DFT results

When Al3GaS4F4 in P3m1 is calculated with SevenNet-0+D3(BJ) (machine-learned potential), the ΔH_f is -1.8 eV atom⁻¹.

We ran PET-MAD-S 1.6 (machine-learned potential) on Y3ZnGa2 in I4/mmm (I4/mmm site ordering, fraction of unlike pairs = 56%) and found that its ΔH_f is -0.6 eV atom⁻¹.

When SrCd2As2 in P-3m1 (uniaxial [0001] strain of +1.6%) is calculated with SevenNet-0 (machine-learned potential) (remark: without LO-TO splitting), the ω_max(Γ) is 151 1/cm.

We ran EAM (force field) on CoAl6 in R-3m and found that its compression modulus is 75 GPa.

We ran mBEEF on CsCl-type PuS and found that its average DOS within approximately ±0.2 eV of the Fermi level is 0.942 states/eV per atom, its Fermi velocity averaged over the Fermi surface is 1.349 10⁵ m/s, its spin polarisation of the electronic states near the Fermi level is 99.97 % and its largest single-site spin moment (m_max) is 5.789 μB.

When SrP in C2/m is calculated with PET-OMAD-S (machine-learned potential), the cell volume per atom is 30 Å³/atom. Measurements on SrP (P-62m) find a volume of 28.14 Å³/atom (diffraction).

We ran PET-OMat-S (machine-learned potential) on Zr4Mo2C3 in P3m1 and found that its ΔH_f is -0.5 eV atom⁻¹.

When Cu2ZnSiS2Se2 in Fmm2 (at 12 GPa) is calculated with DFT-PBEsol, the harmonic mean of the directional hole effective masses is 0.386 m_e.

When PtSn4 in Ccce (+1% uniaxial strain along [100], other dimensions held) is calculated with HSE12, the average DOS within approximately ±0.2 eV of the Fermi level is 0.213 states/eV per atom, the strain energy per atom is 1.144 meV/atom and the uniaxial normal stress (compression negative) is 1.581 GPa.

When Sr3Sc4O9 in R3 is calculated with DFT-HSE06, the m_e* is 0.69 m_e.

When AuAg4 in I4/mmm is calculated with EAM (force field), the frequency of the lowest Γ-point optical mode (negative values denote imaginary frequencies) is 56.04 1/cm.

We ran DFT-r2SCAN on KScRu2O6 in P4/mmm (at 6 GPa) and found that its cell volume per atom is 11 Å³/atom.

We ran r²SCAN+SOC on Zr4PtIn3 in P4/mmm and found that its cell volume per atom is 21 Å³/atom.

We ran SG4 on Sc2Ge2O5 in P-3m1 and found that its reflectance at 589 nm is 25.28 %, its real part of the complex refractive index at 589 nm is 2.959, its Im(ñ) at 589 nm is 0.409, its real part of the complex refractive index at 193 nm is 1.995 and its Im(ñ) at 193 nm is 1.944.

We ran DFT-PBEsol on Ti2W5 in C2/m and found that its cell volume per atom is 16 Å³/atom.

When FeAuBi4 in P2/m (with the lattice vectors of FeAuSb4) is calculated with optB88-vdW, the average DOS within approximately ±0.2 eV of the Fermi level is 0.504 states/eV per atom.

We ran DFT-r2SCAN on pyrite IrSe2 and found that its theoretical density is 10.49 g/cm^3, its average nearest-neighbour interatomic distance is 2.499 angstrom, its length of lattice vector a is 6.051 angstrom and its Se-site bond length averaged over the 3 nearest neighbours is 2.499 angstrom.

When C28H24N2O4Se4 in P-1 is calculated with r²SCAN+D3(BJ) (remark: doubtful), the harmonic mean of the directional hole effective masses is 4.886 m_e.

When Y4SnPTe2 in Imma is calculated with PET-OMAD-S (machine-learned potential), the ΔH_f is -1.3 eV atom⁻¹.

We ran r²SCAN+rVV10 on C2H7N3O2 in P-1 (at 3 GPa) and found that its m_e* is 2.80 m_e.

We ran DFT (LDA) on Hf6CoS2 in P-62m and found that its ΔH_f is -0.9 eV atom⁻¹.

When TaCo4Ge5 in P4/mmm is calculated with DFT-HSE06, the average DOS within approximately ±0.2 eV of the Fermi level is 0.301 states/eV per atom, the spin polarisation of the electronic states near the Fermi level is 21.62 % and the largest single-site spin moment (m_max) is 1.245 μB.

When VPt2Se3Te3 in Cm is calculated with r²SCAN+rVV10, the net magnetic moment μ is 0.2 μB per atom.

When Ti3Ru2Cu in I4/mmm (I4/mmm order with 56% unlike pairs) is calculated with PET-OMAD-S (machine-learned potential), the ΔE vs. P4/mmm order is 6.355 meV/atom.